Simulation summary

r2SCAN meta-GGA gives Ga6AsSb5 in Cm a lattice constant a of 18.61 Å, a unit-cell parameter b of 4.291 Å, a cell length c of 8.582 Å, a crystallographic density D_x of 5.488 g/cc, an average nearest-neighbor distance of 2.589 Å and an angle between the a and c axes of the conventional cell of 103.3 deg.
In experiments on KBr (Fm-3m) at ambient pressure, the electron mass is 0.7 m_e (polaron mass, cyclotron resonance). PBE+D3 predicts that rock-salt KBr in Fm-3m (at 3 GPa) has an electron effective mass of 0.36 m_e.
revPBE predicts that Ru3Fe3S8 in R-3m has a DOS near E_F (about ±0.4 eV) of 0.997 states/eV per atom, a spin polarization around the Fermi energy of -19.72 % and a maximum site-projected spin moment of 1.971 μB.
rVV10 gives Al3B3N4As2 in P3m1 a DOS near E_F (about ±0.4 eV) of 0.128 states/eV per atom.
RPBE+D3 predicts that Ga2AlN3 in P63mc has a harmonic mean of the directional hole effective masses of 0.571 m_e.
When ZnTe (P63mc) is measured, the band gap is 2.3 eV (nanostructure, micro-photoluminescence of single nanowires at room temperature). r2SCAN meta-GGA predicts that wurtzite ZnTe (+3% equibiaxial strain in (0001), other strain components zero) has a calculated minimum direct band gap of 1.602 eV.
r2SCAN meta-GGA predicts that CuAlO2 in R-3m (in the CuRhO2 lattice) has a calculated minimum direct band gap of 2.860 eV.
GGA-PBE predicts that Ta2ZrC3 in I4/mmm has a DOS near E_F (about ±0.2 eV) of 0.294 states/eV per atom.
revTPSS predicts that ordered Sn0.5Ge0.25Si0.25N in Pmc21 (remark: doubtful) has a harmonic mean of the directional hole effective masses of 0.393 m_e.
r2SCAN meta-GGA predicts that ordered Ta0.25Nb0.75P in Pmm2 has an atomic volume of 15.9 Å^3/atom.
rigid-ion Morse (force field) predicts that ZrGe2SiO8 in C2 has an atomic volume of 19.4 Å^3/atom.
GGA-PBEsol predicts that HfTi6C7 in R-3m (under 12 GPa pressure) has a calculated band gap of 0.00 eV.
Experiment gives NaZnSb (P4/nmm) a = 4.442 Å. r2SCAN meta-GGA predicts that NaZnSb in P4/nmm has a lattice constant a of 4.427 Å, a cell length c of 7.427 Å, a crystallographic density D_x of 4.795 g/cc and an average nearest-neighbor distance of 2.919 Å.
rSCAN predicts that Ba2SrTi3O9 in Cm has a harmonic mean of the directional hole effective masses of 1.221 m_e.
GGA-PBE gives TiHf2NbSi8 in Pmm2 an atomic volume of 15.5 Å^3/atom.
LDA+U predicts that a sheet of TaMoO4 (-1.5% biaxial strain in its plane) has an E_vac − E_F of 7.76 eV.
When RuSi (P213) is measured, the band gap is 0.26 eV (electrical transport). HSEsol gives FeSi-type RuSi in P213 a calculated band gap of 0.74 eV.
GGA-PBE predicts that Mo3C2P in R32 (under biaxial strain of +1% in the (0001) plane) has an atomic volume of 12.0 Å^3/atom.
In the lab, Ni3Fe (Cu3Au type, Pm-3m) at ambient pressure shows an ordered moment of 2.99 μB (for Fe, ordered state). r2SCAN meta-GGA gives Ni3Fe in R-3m (under 3 GPa pressure) a DOS near E_F (about ±0.2 eV) of 0.905 states/eV per atom, a Fermi-surface average of v_F of 3.518 10⁵ m/s, a spin polarization around the Fermi energy of -69.78 % and a maximum site-projected spin moment of 2.767 μB.
r2SCAN meta-GGA gives Ag2GeO3 in Pmmn (remark: doubtful) a DOS near E_F (about ±0.4 eV) of 0.059 states/eV per atom.
DFT-LDA gives Tl2ZnBr4 in P21 an atomic volume of 29.5 Å^3/atom.
In the lab, unstrained V3Si (Pm-3n) shows a volume of 13.15 Å³/atom (diffraction). PET-OMat-S (machine-learned potential) gives cubic V3Si (under biaxial strain of -3% in the (111) plane) an atomic volume of 12.5 Å^3/atom.
r2SCAN meta-GGA gives SrNb3C6 in R3m (in the SrNb3O6 lattice) a calculated band gap of 0.00 eV.
r2SCAN meta-GGA predicts that ordered Ge0.5625Si0.4375 in Cm has a crystallographic density D_x of 4.107 g/cc, an average nearest-neighbor distance of 2.395 Å, a lattice constant a of 7.864 Å, a unit-cell parameter b of 7.863 Å, a cell length c of 11.12 Å and an angle between the a and c axes of the conventional cell of 90.01 deg.
GGA-PBE gives ordered Hf0.75Zr0.25O2 in P-4m2 (uniaxial strain ∥ [100]: +0.5%) (remark: doubtful: the differences between the cells may be largely numerical noise or rounding) a harmonic mean of the directional hole effective masses of 1.253 m_e.
LAK gives ordered Ga0.5Al0.5As in P3m1 (+3.6% equibiaxial strain in (0001), other strain components zero) an electron effective mass of 0.08 m_e.
GGA-PBEsol predicts that ordered PbHf0.5Zr0.5O3 in P4mm has a lattice constant a of 4.110 Å, a cell length c of 16.88 Å, a crystallographic density D_x of 9.086 g/cc, an average nearest-neighbor distance of 2.133 Å, a shortest Pb–neighbor distance in the first coordination shell of 2.548 Å and a longest Pb bond length in the first coordination shell of 2.553 Å.
WC predicts that ReRu in P3m1 (under biaxial strain of +1.5% in the (0001) plane) has a DOS near E_F (about ±0.2 eV) of 0.759 states/eV per atom.
GGA-PBEsol gives C3Si5 in Amm2 a DOS near E_F (about ±0.2 eV) of 0.237 states/eV per atom.
PET-OMat-S (machine-learned potential) gives IrCo2Ga3 in P4/mmm (under 3 GPa pressure) an atomic volume of 12.6 Å^3/atom.
GGA-PBE predicts that ordered W0.75Mo0.25 in C2/m (Immm atomic arrangement) has a calculated band gap of 0.00 eV.
GGA-PBEsol gives Co2Ni3Si10 in I4/mmm (under biaxial strain of -1.5% in the (001) plane) a DOS near E_F (about ±0.4 eV) of 0.203 states/eV per atom, an E_strain of 4.194 meV per atom and an average in-plane normal stress (+ tensile, − compressive) of -3.506 GPa.